Computed values

1. Ba$_2$CrO$_4$ (space group No. 62): r²SCAN energy of formation -2.78 eV per atom
2. Rh2GeSi (space group P21/m): r²SCAN energy of formation -0.70 eV per atom
3. HoOF (space group R-3m): HSE06 (remark: 4f levels left out) theoretical band gap 6.80 eV
4. ordered Hf$_{0.4}$Zr$_{0.6}$O$_2$ (space group No. 139): r²SCAN net moment 0.00 μB per atom
5. Rb$_3$Na$_2$Os$_2$O$_{11}$ (space group No. 1): r²SCAN (remark: the magnetic order is undecided) net moment 0.06 μB per atom
6. In3SbSe3 (space group R3m): optB86b-vdW volume 28.7 Å³ per atom
7. Cs$_3$Lu$_2$Br$_9$ (space group No. 164): r²SCAN+rVV10 density 4.95 g/cm³, energy above competing phases 16 meV/atom, cohesive energy 3.89 eV/atom
8. PbSb2O6-type CaSb$_2$O$_6$ (space group No. 162): r²SCAN+U volume 13.4 Å³ per atom [experiment: volume 13.27 Å³/atom (294 K, diffraction)]
9. Mn$_2$P (space group No. 216): r²SCAN volume 14.2 Å³ per atom [experiment: Mn2P (P-62m): volume 12.26 Å³/atom (diffraction)]
10. PbMgP2S6 (space group R3): r²SCAN+rVV10 energy of formation -0.68 eV per atom
11. NaAuF$_2$ (space group No. 166): r²SCAN volume 14.9 Å³ per atom
12. CsCrCu$_3$As$_2$ (space group No. 62): r²SCAN+rVV10 density 6.33 g/cm³, energy above competing phases 71 meV/atom, cohesive energy 3.52 eV/atom, states at Fermi level 0.31 per eV per atom
13. Na$_3$Hg (space group No. 225): r²SCAN density 4.08 g/cm³, energy above competing phases 19 meV/atom, cohesive energy 1.06 eV/atom, states at Fermi level 0.41 per eV per atom [experiment: Na3Hg (α, Na3As type, P63/mmc): density 3.56 g/cm³ (307 K, X-ray density from lattice parameters)]
14. Ca2Be3SiAs2 (space group P63/mmc): r²SCAN volume 18.1 Å³ per atom
15. Yb$_2$InTaO$_6$ (space group No. 14): r²SCAN net moment 0.00 μB per atom
16. HgHCl (space group No. 129): rev-vdW-DF2 density 5.48 g/cm³, energy above competing phases 130 meV/atom
17. ScWC (space group P4/nmm): PBE net moment 0.04 μB per atom
18. Mg$_2$Ni$_3$CoO$_6$ (space group No. 12): r²SCAN+U density 5.66 g/cm³, energy above competing phases 6 meV/atom
19. SeBr4 (space group I-43m): r²SCAN+rVV10 density 4.28 g/cm³, energy above competing phases -90 meV/atom, cohesive energy 1.88 eV/atom [experiment: SeBr4 (phase not stated): density 4.029 g/cm³]
20. CaMo$_2$O$_7$ (space group No. 36): r²SCAN+U density 4.54 g/cm³, energy above competing phases 140 meV/atom
21. scacchite (MnCl2) (space group R-3m): HSE06 narrowing of the HSE06 gap on aligning the spins 0.60 eV, HSE06 gap with parallel spins 4.54 eV
22. PbFCl-type BaIF: r²SCAN+rVV10 bulk modulus 35 GPa [experiment: bulk modulus 47 GPa]
23. Ge$_2$SbTe$_2$ (space group No. 8): HSE06 theoretical least direct gap 0.73 eV
24. NaPt$_2$Be (space group No. 194): r²SCAN+rVV10 net moment 0.00 μB per atom